First-principles data

LaOBiS2 (space group P4/nmm, tetragonal); PBE+D3(BJ)-ATM; V/N: 22.6 Å^3/atom
Fe2BiLaO6 (space group R32, rhombohedral); DFT-PBEsol; formation energy from the elements: -1.88 eV per atom
2H-CuScO2, -1.6% biaxial strain in the (0001) plane; DFT-PBE; wavenumber of the lowest-lying optical phonon at the Brillouin zone centre (negative if imaginary): 54.65 1/cm; mean clamped-ion dielectric constant: 5.934
Na5LiS6 (space group Amm2), -2.25% biaxial strain in the (001) plane; DFT (LDA); conduction-band effective mass: 0.33 m_e
InN (space group F-43m, cubic), +3% biaxial strain in the (111) plane; WC (remark: without LO-TO splitting); highest-frequency Γ mode without LO–TO splitting: 433 1/cm [experiment: InN (F-43m): highest zone-centre phonon 457 cm⁻¹ (film, Raman scattering)]
Sn3S4Se2 (space group P-3m1, trigonal); DFT (LDA); hole effective mass (harmonic mean over directions): 0.601 m_e
ordered Sn0.5Ge0.5 (space group P63mc, hexagonal), at 6 GPa; PW91 (remark: doubtful: it includes the strain energy of another functional's geometry); relative enthalpy ΔH vs. the Pmma polymorph: -18.33 meV/atom
Nb2ScLaO8 (space group C2, monoclinic); DFT (r2SCAN); hole effective mass (harmonic mean over directions): 1.946 m_e
V4ZrN5 (space group Immm, orthorhombic); revTPSS; DOS within ~0.2 eV of EF: 0.681 states/eV per atom
ordered TiTa0.5Nb0.5Co4 (space group R3m, rhombohedral), +3% uniaxial strain along [11-20]; DFT-PBEsol; DOS within ~0.4 eV of EF: 1.435 states/eV per atom; strain-induced change in total energy: 10.70 meV/atom; uniaxial stress σ (positive in tension): 9.542 GPa
GeSe, two-dimensional crystal; DFT-PBEsol; computed Eg (direct): 0.869 eV
InAlN2 (space group P3m1); DFT-PBE (remark: doubtful: it includes the strain energy of another functional's geometry); formation energy from the elements: -0.53 eV per atom
ZrNb2MoN4 (space group P2/m); MACE-MPA-0 (machine-learned potential); bulk modulus K: 333 GPa
ordered Sn0.5Si0.5O2 (space group Cmmm, orthorhombic), +2% biaxial strain in the (001) plane; HSE06@PBE; computed bandgap energy: 3.70 eV
CdS2V2O10 (space group Fddd); PBE+U; V/N: 12.2 Å^3/atom
ordered AlP0.5As0.5 (space group R3m, rhombohedral), at 2 GPa; PET-OMAD-S (machine-learned potential); V/N: 21.1 Å^3/atom